Computed values

DFT-PBEsol run on tetragonal Ca₄SnAs [P4/mmm] finished: lowest ω_opt(Γ) (< 0 if imaginary) = 89.53 cm^-1, phonon contribution to the basal-plane electrical resistivity at 300 K = 40.99 micro-ohm cm, phonon-limited resistivity along the c axis at 300 K = 30.74 micro-ohm cm, e-ph coupling constant = 0.177, electron mean free path λ (300 K) = 9.659 nm
DFT-PBEsol run on half-Heusler ScAuSn, at p = 3 GPa finished: lattice parameter a = 6.356 Å, density ρ = 9.329 g/cm^3, mean nearest-neighbor separation = 2.752 Å, distance from gold to the closest atom in its first coordination shell = 2.752 Å, largest Au–ligand distance in the first coordination shell = 2.752 Å, ΔV/V_0 = -2.691 %; vs experimental value: ScAuSn (F-43m) at ambient pressure: a = 6.419 Å (X-ray diffraction)
HSE06+D3(BJ) run on trigonal ordered W₀.₅Mo₀.₅S₁.₇₅Se₀.₂₅ [P3m1] finished: formation energy from the elements = -1.00 eV/atom
hybrid DFT (HSE06) run on tetragonal ZrTa₂PdZn₂ [I4mm] finished: computed bandgap energy = 0.00 eV
PET-MAD-S 1.6 (machine-learned potential) run on tetragonal Cs₂ThBr₅I [I4mm], uniaxial ε_[100] = +1.6%, ε_⊥ = 0 finished: lowest ω_opt(Γ) (< 0 if imaginary) = -25.38 cm^-1
PBEsol+SOC run on tetragonal YSc₅Al₄ [P4/mmm] finished: computed bandgap energy = 0.00 eV
DFT-PBEsol run on Na2HPS4 [Cm] finished: polycrystalline transverse sound velocity = 1.651 km/s, θ_D from the mean sound velocity = 195.9 K
r2SCAN0 run on rhombohedral SrHfF₆ [R3̄m], in the SrTiF₆ lattice finished: computed lowest direct band-gap energy E_dir = 10.55 eV